Simulation summary

With the learned potential PET-OMat, at its own relaxed structure and not DFT's, we obtain for Nd1 Sb2 Sn1 in R-3m, rhombohedral an equilibrium volume predicted by a machine-learned interatomic potential of 31.88 Å3/atom, an E_f (MLIP energies, MLIP-relaxed geometries) of -0.417 eV atom⁻¹ and a machine-learned force field energy above the hull of competing phases at MLFF-optimised geometries of 183 meV/atom.

Calculations on Ca2MnAs2 in Ibam with the learned potential PET-OMATPES, at its own relaxed structure and not DFT's yield an equilibrium volume predicted by a machine-learned interatomic potential of 24.66 Å3/atom, an E_f (MLIP energies, MLIP-relaxed geometries) of -1.134 eV atom⁻¹ and a machine-learned force field energy above the hull of competing phases at MLFF-optimised geometries of -27 meV/atom.

Calculations on Cs2 O4 Pd1 Rh1 in Amm2, orthorhombic with the learned potential PET-MAD, at its own relaxed structure and not DFT's yield an equilibrium volume predicted by a machine-learned interatomic potential of 24.04 Å3/atom, an E_f (MLIP energies, MLIP-relaxed geometries) of -0.989 eV atom⁻¹ and a machine-learned force field energy above the hull of competing phases at MLFF-optimised geometries of 169 meV/atom.

With the learned potential PET-MAD, at its own relaxed structure and not DFT's, we obtain for B2 S9 Si1 Zn4 in P2, monoclinic an equilibrium volume predicted by a machine-learned interatomic potential of 20.91 Å3/atom, an E_f (MLIP energies, MLIP-relaxed geometries) of -0.733 eV atom⁻¹ and a machine-learned force field energy above the hull of competing phases at MLFF-optimised geometries of 64 meV/atom.

Calculations on Pb1 Pd2 Pt7 in I4/mmm, tetragonal with the learned potential PET-MAD, at its own relaxed structure and not DFT's yield an equilibrium volume predicted by a machine-learned interatomic potential of 16.05 Å3/atom, an E_f (MLIP energies, MLIP-relaxed geometries) of -0.100 eV atom⁻¹ and a machine-learned force field energy above the hull of competing phases at MLFF-optimised geometries of 9 meV/atom.

Calculations on Nb1 P1 S1 in Immm, orthorhombic with the learned potential PET-MAD, at its own relaxed structure and not DFT's yield an equilibrium volume predicted by a machine-learned interatomic potential of 16.29 Å3/atom, an E_f (MLIP energies, MLIP-relaxed geometries) of -0.953 eV atom⁻¹ and a machine-learned force field energy above the hull of competing phases at MLFF-optimised geometries of 44 meV/atom. As measured, Nb1 P1 S1 (Immm) has a volume of 16.08 Å³/atom (diffraction).

With the learned potential PET-MAD, at its own relaxed structure and not DFT's, we obtain for Ge2 Sc1 Zr2 in P4/mbm, tetragonal an equilibrium volume predicted by a machine-learned interatomic potential of 19.60 Å3/atom, an E_f (MLIP energies, MLIP-relaxed geometries) of -0.888 eV atom⁻¹ and a machine-learned force field energy above the hull of competing phases at MLFF-optimised geometries of 30 meV/atom.

Calculations on Li1 O5 V2 in P4/nmm, tetragonal with the learned potential PET-OMATPES, at its own relaxed structure and not DFT's yield an equilibrium volume predicted by a machine-learned interatomic potential of 13.18 Å3/atom, an E_f (MLIP energies, MLIP-relaxed geometries) of -2.479 eV atom⁻¹ and a machine-learned force field energy above the hull of competing phases at MLFF-optimised geometries of 58 meV/atom. Measurements on Li1 O5 V2 (Cmcm) find a volume of 12.53 Å³/atom (diffraction).

Calculations on Gd9 N7 O3 in R3m, rhombohedral with the learned potential PET-OMATPES, at its own relaxed structure and not DFT's yield an equilibrium volume predicted by a machine-learned interatomic potential of 15.36 Å3/atom, an E_f (MLIP energies, MLIP-relaxed geometries) of -2.251 eV atom⁻¹ and a machine-learned force field energy above the hull of competing phases at MLFF-optimised geometries of 61 meV/atom.

Calculations on Bi2 Rh1 U2 in Pn-3m, cubic with the learned potential PET-OMATPES, at its own relaxed structure and not DFT's yield an equilibrium volume predicted by a machine-learned interatomic potential of 29.08 Å3/atom, an E_f (MLIP energies, MLIP-relaxed geometries) of -0.408 eV atom⁻¹ and a machine-learned force field energy above the hull of competing phases at MLFF-optimised geometries of 44 meV/atom.

With the learned potential PET-OMATPES, at its own relaxed structure and not DFT's, we obtain for Gd1 H12 La1 N6 in R3, rhombohedral an equilibrium volume predicted by a machine-learned interatomic potential of 10.66 Å3/atom, an E_f (MLIP energies, MLIP-relaxed geometries) of -0.637 eV atom⁻¹ and a machine-learned force field energy above the hull of competing phases at MLFF-optimised geometries of -37 meV/atom.

With the learned potential PET-OMat, at its own relaxed structure and not DFT's, we obtain for Be2 Nd1 Pb1 Rh6 in Fm-3m, cubic an equilibrium volume predicted by a machine-learned interatomic potential of 15.62 Å3/atom, an E_f (MLIP energies, MLIP-relaxed geometries) of -0.243 eV atom⁻¹ and a machine-learned force field energy above the hull of competing phases at MLFF-optimised geometries of 216 meV/atom.

Calculations on Bi1 F6 K1 in C2/c, monoclinic with the learned potential PET-MAD, at its own relaxed structure and not DFT's yield an equilibrium volume predicted by a machine-learned interatomic potential of 19.80 Å3/atom, an E_f (MLIP energies, MLIP-relaxed geometries) of -2.371 eV atom⁻¹ and a machine-learned force field energy above the hull of competing phases at MLFF-optimised geometries of 23 meV/atom. When Bi1 F6 K1 (P-4c2) is measured, the volume is 17.33 Å³/atom (diffraction).

With the learned potential PET-OMATPES, at its own relaxed structure and not DFT's, we obtain for Ca2 Fe1 O6 Ta1 in R-3, rhombohedral an equilibrium volume predicted by a machine-learned interatomic potential of 11.38 Å3/atom, an E_f (MLIP energies, MLIP-relaxed geometries) of -2.923 eV atom⁻¹ and a machine-learned force field energy above the hull of competing phases at MLFF-optimised geometries of 17 meV/atom.

With the learned potential PET-OMATPES, at its own relaxed structure and not DFT's, we obtain for Co1 O6 P2 in C2, monoclinic an equilibrium volume predicted by a machine-learned interatomic potential of 12.81 Å3/atom, an E_f (MLIP energies, MLIP-relaxed geometries) of -2.061 eV atom⁻¹ and a machine-learned force field energy above the hull of competing phases at MLFF-optimised geometries of 35 meV/atom. When Co1 O6 P2 (C2/c) is measured, the volume is 11.84 Å³/atom (diffraction).

Calculations on Cu1 O5 Pa1 Th1 in R3m, rhombohedral with the learned potential PET-MAD, at its own relaxed structure and not DFT's yield an equilibrium volume predicted by a machine-learned interatomic potential of 16.10 Å3/atom, an E_f (MLIP energies, MLIP-relaxed geometries) of -3.154 eV atom⁻¹ and a machine-learned force field energy above the hull of competing phases at MLFF-optimised geometries of 192 meV/atom.

Calculations on I3 N3 Sb1 Th3 in R3m, rhombohedral with the learned potential PET-MAD, at its own relaxed structure and not DFT's yield an equilibrium volume predicted by a machine-learned interatomic potential of 28.38 Å3/atom, an E_f (MLIP energies, MLIP-relaxed geometries) of -1.749 eV atom⁻¹ and a machine-learned force field energy above the hull of competing phases at MLFF-optimised geometries of 51 meV/atom.

Calculations on Co2 Ge5 Si2 Th3 in Cmmm, orthorhombic with the learned potential PET-OMATPES, at its own relaxed structure and not DFT's yield an equilibrium volume predicted by a machine-learned interatomic potential of 18.84 Å3/atom, an E_f (MLIP energies, MLIP-relaxed geometries) of -0.620 eV atom⁻¹ and a machine-learned force field energy above the hull of competing phases at MLFF-optimised geometries of 49 meV/atom.

With the learned potential PET-MAD, at its own relaxed structure and not DFT's, we obtain for SrCuSb2 in P4/nmm an equilibrium volume predicted by a machine-learned interatomic potential of 26.12 Å3/atom, an E_f (MLIP energies, MLIP-relaxed geometries) of -0.593 eV atom⁻¹ and a machine-learned force field energy above the hull of competing phases at MLFF-optimised geometries of 39 meV/atom.

Calculations on AgAuS2 in P-4n2 with the learned potential PET-MAD, at its own relaxed structure and not DFT's yield an equilibrium volume predicted by a machine-learned interatomic potential of 20.46 Å3/atom, an E_f (MLIP energies, MLIP-relaxed geometries) of -0.065 eV atom⁻¹ and a machine-learned force field energy above the hull of competing phases at MLFF-optimised geometries of 52 meV/atom.

Calculations on LiFeNiGa in F-43m with the learned potential PET-OMATPES, at its own relaxed structure and not DFT's yield an equilibrium volume predicted by a machine-learned interatomic potential of 11.83 Å3/atom, an E_f (MLIP energies, MLIP-relaxed geometries) of -0.199 eV atom⁻¹ and a machine-learned force field energy above the hull of competing phases at MLFF-optimised geometries of 74 meV/atom.

Calculations on Cr1 F6 Li3 in R-3, rhombohedral with the learned potential PET-OMATPES, at its own relaxed structure and not DFT's yield an equilibrium volume predicted by a machine-learned interatomic potential of 10.02 Å3/atom, an E_f (MLIP energies, MLIP-relaxed geometries) of -3.192 eV atom⁻¹ and a machine-learned force field energy above the hull of competing phases at MLFF-optimised geometries of 5 meV/atom.

Calculations on Ba4 Fe2 O9 Zn2 in C2, monoclinic with the learned potential PET-OMATPES, at its own relaxed structure and not DFT's yield an equilibrium volume predicted by a machine-learned interatomic potential of 15.62 Å3/atom, an E_f (MLIP energies, MLIP-relaxed geometries) of -2.264 eV atom⁻¹ and a machine-learned force field energy above the hull of competing phases at MLFF-optimised geometries of 36 meV/atom.

With the learned potential PET-MAD, at its own relaxed structure and not DFT's, we obtain for Al2 Au4 Ge3 Lu3 in P-43m, cubic an equilibrium volume predicted by a machine-learned interatomic potential of 21.21 Å3/atom, an E_f (MLIP energies, MLIP-relaxed geometries) of -0.550 eV atom⁻¹ and a machine-learned force field energy above the hull of competing phases at MLFF-optimised geometries of 161 meV/atom.

Calculations on As2 Cs3 Hf1 in Ibam, orthorhombic with the learned potential PET-MAD, at its own relaxed structure and not DFT's yield an equilibrium volume predicted by a machine-learned interatomic potential of 41.21 Å3/atom, an E_f (MLIP energies, MLIP-relaxed geometries) of -0.673 eV atom⁻¹ and a machine-learned force field energy above the hull of competing phases at MLFF-optimised geometries of 64 meV/atom.

Calculations on Cu4 Ru1 Sr1 in Cmmm, orthorhombic with the learned potential PET-MAD, at its own relaxed structure and not DFT's yield an equilibrium volume predicted by a machine-learned interatomic potential of 15.72 Å3/atom, an E_f (MLIP energies, MLIP-relaxed geometries) of 0.092 eV atom⁻¹ and a machine-learned force field energy above the hull of competing phases at MLFF-optimised geometries of 148 meV/atom.

With the learned potential PET-MAD, at its own relaxed structure and not DFT's, we obtain for Ti2Cu2S in Amm2 an equilibrium volume predicted by a machine-learned interatomic potential of 13.94 Å3/atom, an E_f (MLIP energies, MLIP-relaxed geometries) of -0.562 eV atom⁻¹ and a machine-learned force field energy above the hull of competing phases at MLFF-optimised geometries of 182 meV/atom.

Calculations on Ba1 Cu3 in R-3, rhombohedral with the learned potential PET-MAD, at its own relaxed structure and not DFT's yield an equilibrium volume predicted by a machine-learned interatomic potential of 22.93 Å3/atom, an E_f (MLIP energies, MLIP-relaxed geometries) of 0.065 eV atom⁻¹ and a machine-learned force field energy above the hull of competing phases at MLFF-optimised geometries of 103 meV/atom.

Calculations on Hf6Ir16Si7 in Fm-3m with the learned potential PET-MAD, at its own relaxed structure and not DFT's yield an equilibrium volume predicted by a machine-learned interatomic potential of 15.05 Å3/atom, an E_f (MLIP energies, MLIP-relaxed geometries) of -0.933 eV atom⁻¹ and a machine-learned force field energy above the hull of competing phases at MLFF-optimised geometries of 37 meV/atom.

With the learned potential PET-MAD, at its own relaxed structure and not DFT's, we obtain for Ba1 Cu1 Sb2 in P4/nmm, tetragonal an equilibrium volume predicted by a machine-learned interatomic potential of 28.88 Å3/atom, an E_f (MLIP energies, MLIP-relaxed geometries) of -0.639 eV atom⁻¹ and a machine-learned force field energy above the hull of competing phases at MLFF-optimised geometries of 45 meV/atom.

With the learned potential PET-OMat, at its own relaxed structure and not DFT's, we obtain for Al1 Cu1 Ir2 Tb2 in C2/m, monoclinic an equilibrium volume predicted by a machine-learned interatomic potential of 17.84 Å3/atom, an E_f (MLIP energies, MLIP-relaxed geometries) of -0.737 eV atom⁻¹ and a machine-learned force field energy above the hull of competing phases at MLFF-optimised geometries of 44 meV/atom.

With the learned potential PET-OMATPES, at its own relaxed structure and not DFT's, we obtain for Cd1 Ni1 Ti4 in F-43m, cubic an equilibrium volume predicted by a machine-learned interatomic potential of 17.01 Å3/atom, an E_f (MLIP energies, MLIP-relaxed geometries) of -0.073 eV atom⁻¹ and a machine-learned force field energy above the hull of competing phases at MLFF-optimised geometries of 128 meV/atom.